First-principles data

Experiment gives CoFe (Pm-3m) a saturation moment per atom of 2.4 μB (nearly complete atomic order). r2SCAN+rVV10 predicts that B2 CoFe (space group Pm-3m) has a net moment of 2.41 μB/atom.
r²SCAN predicts that MnCo4Ga3 (space group R-3m, no. 166) (-2.4% equibiaxial strain in (0001)) has a net moment of 0.70 μB/atom.
SCAN predicts that NiCu (space group Pm-3m, no. 221) has a net moment of 0.13 μB/atom.
HISS gives Mn3ZnO4 (space group P-43m, no. 215) (remark: not the ground state) a net moment of 1.88 μB/atom.
rVV10+SOC gives ZrV2NbN4 (space group P4/mmm, no. 123) (remark: not the ground state) a net moment of 0.32 μB/atom.
optPBE-vdW predicts that LaFe2Ga2 (space group I4/mmm) has a net moment of 0.67 μB/atom.
mBEEF predicts that V2Cu3Pd3 (space group C222) (remark: not the ground state) has a net moment of 0.55 μB/atom.
LDA+SOC predicts that MnAg2AuS4 (space group I-42m, no. 121) has a net moment of 0.25 μB/atom.
GGA-PBEsol gives BaCo2Sn2 (space group I4/mmm) a net moment of 0.16 μB/atom.
HSE gives CuCd2As2O8 (space group P-1, no. 2) a net moment of 0.08 μB/atom.
GGA-PBEsol gives GdAu2Si2 (space group I4/mmm, no. 139) a net moment of 1.38 μB/atom.
PBEsol+SOC predicts that TaCo5 (space group Cmmm) has a net moment of 0.83 μB/atom.
rVV10 gives PtNO2F6 (space group Cmmm, no. 65) (at a pressure of 2 GPa) a net moment of 0.10 μB/atom.
MS-PBEl predicts that MgCrBr6 (space group R-3, no. 148) has a net moment of 0.25 μB/atom.
PBEsol+U predicts that europium polonide (EuPo) (space group Fm-3m, no. 225) has a net moment of 3.50 μB/atom.
GGA-PBEsol predicts that BaIrAsO6 (space group P312, no. 149) has a net moment of 0.22 μB/atom.
PBEsol+SOC predicts that CoAg2Cu (space group P4/mmm, no. 123) has a net moment of 0.44 μB/atom.
mBEEF gives TiMo2CN2 (space group P3m1) a net moment of 0.09 μB/atom.
HISS gives Gd3Pd2Rh4In3 (space group Imm2) a net moment of 1.78 μB/atom.
r2SCAN+rVV10 predicts that HgNi (space group Pm-3m, no. 221) (keeping the AuNi lattice) has a net moment of 0.00 μB/atom.
rMS-RPBEl gives FeCd2 (space group Cmcm, no. 63) (keeping the FeZn2 lattice) a net moment of 0.77 μB/atom.
HSE predicts that ScTiAg2 (space group Pmma, no. 51) has a net moment of 0.41 μB/atom.
Experiment gives YCo (amorphous) a saturation moment per atom of 0.3 μB (film, 4.2 K). r²SCAN gives YCo (space group Cmcm, no. 63) (keeping the YGe lattice) a net moment of 0.37 μB/atom.
LDA (VWN) predicts that VCrB4 (space group Pmmm, no. 47) has a net moment of 0.12 μB/atom.
MS1 gives OsNO2F6 (space group Cmmm, no. 65) (at a pressure of 6 GPa) a net moment of 0.30 μB/atom.
r²SCAN gives MgVO3 (space group Cmcm, no. 63) (uniaxial [001] strain of -1%) a net moment of 0.20 μB/atom.
As measured, unstrained NiTiO3 (R-3) has a saturation moment per atom of 0.446 μB (in a saturating field, 1.5 K, pulsed-field magnetisation). HSE predicts that ilmenite-type nickel(II) titanate (uniaxial [0001] strain of -0.5%) (remark: not the ground state) has a net moment of 0.40 μB/atom.
MS1 predicts that Ni7Ge (space group Fm-3m, no. 225) (+1.2% equibiaxial strain in (001)) has a net moment of 0.48 μB/atom.
rev-vdW-DF2+SOC predicts that NbAl2Mn3 (space group P4/mmm, no. 123) (keeping the HfAl2Mn3 lattice) (remark: doubtful: the result may owe much to the strain of another method's geometry) has a net moment of 1.00 μB/atom.
r²SCAN gives TaRhNiMn (space group I-4m2, no. 119) a net moment of 0.00 μB/atom.
HSE predicts that Co3PdNi8 (space group C2/m) (remark: doubtful: the cell isn't fully relaxed) has a net moment of 1.13 μB/atom.
GGA-PBEsol gives TaTiFe4 (space group F-43m, no. 216) a net moment of 0.71 μB/atom.